DFT results

Formula & Space group & System & Theory & Remark & Result & expt. \\
\hline
WSi$_{2}$C$_{3}$ & P3m1, #156 & under 6 GPa pressure & DFT (PBEsol) & - & V/N 10.8 A^3/atom & - \\
intermetallic CaPb$_{3}$ & Pm$\bar{3}$m, #221 & (001) biaxial strain, ε = -3% & DFT (PBEsol) & doubtful & electronic density of states near the Fermi level (within about 0.2 eV) 0.436 states/eV per atom; mean Fermi velocity ⟨v$_{F}$⟩ 5.600 10⁵ m/s & - \\
LaZnP & P63/mmc & - & DFT (r2SCAN) & - & V/N 20.9 A^3/atom & - \\
intermetallic Cr$_{2}$NiSn$_{3}$ & Cmmm, #65 & - & DFT (r2SCAN) & doubtful & spin polarization around the Fermi energy 1.49 % & - \\
Pt2In & P63/mmc & - & DFT (PBEsol) & - & electronic density of states near the Fermi level (within about 0.2 eV) 0.310 states/eV per atom & - \\
hexagonal CrSi$_{2}$ & - & - & SevenNet-l3i5 (machine-learned potential) & - & V/N 11.9 A^3/atom & volume = 12.02 Å³/atom (diffraction) \\
LaAu$_{6}$Si$_{2}$ (lanthanum gold silicide) & P4/mmm, #123 & - & N12 & - & electronic density of states near the Fermi level (within about 0.2 eV) 0.344 states/eV per atom & - \\
Ir$_{2}$GaB$_{2}$ (iridium gallium boride) & I4/mmm, #139 & - & PET-OMAD-S (machine-learned potential) & - & ΔH$_{f}$ -0.31 eV/atom & - \\
joséite-B (Bi$_{4}$Te$_{2}$S) & - & - & rVV10 & - & G$_{H}$ 19.31 GPa; polycrystalline Young's modulus (Hill) 49.25 GPa; elastic stiffness constant C$_{11}$ 73.22 GPa; elastic stiffness constant C$_{12}$ 23.47 GPa; elastic stiffness constant C$_{13}$ 26.22 GPa; elastic stiffness constant C$_{33}$ 41.62 GPa & - \\
La$_{4}$CoBiSb (lanthanum cobalt bismuth antimonide) & Amm2, #38 & [100] axis strained by +3%, remaining dimensions unchanged & DFT (r2SCAN) & - & mean NN distance 2.930 Å; smallest first-neighbour distance of lanthanum 2.491 Å; longest La bond length in the first coordination shell 2.933 Å & - \\
chalcopyrite MgSiAs$_{2}$ & - & - & hybrid DFT (HSE06) & - & length of lattice vector a 5.908 Å; cell length c 10.69 Å; volumetric mass density 3.599 g/cm^3; mean NN distance 2.421 Å; smallest first-neighbour distance of magnesium 2.616 Å; longest Mg bond length in the first coordination shell 2.616 Å & a = 5.908, c = 10.6 Å \\
C4Br4S3 & P-1 & on the lattice of C4Cl4S3 & rVV10 & - & theoretical energy gap 0.93 eV & - \\
intermetallic TiPt$_{3}$Ag$_{2}$ & Cmmm, #65 & - & DFT (PBEsol) & - & bulk modulus B$_{0}$ 204 GPa & - \\
CrGa2As2 & Ibam & - & PBEsol+DMFT & - & maximum PM-phase persistent d-shell moment 1.924 μB; maximum short-time (τ = 0) d-shell moment 2.586 μB & - \\
intermetallic La$_{4}$Al$_{3}$Cd & C2/m, #12 & - & DFT (r2SCAN) & - & ΔH$_{f}$ -0.44 eV/atom & - \\
NbOBrI2 & C2/m & at 4 GPa & HSE06+D3 & - & theoretical direct band gap 1.562 eV & - \\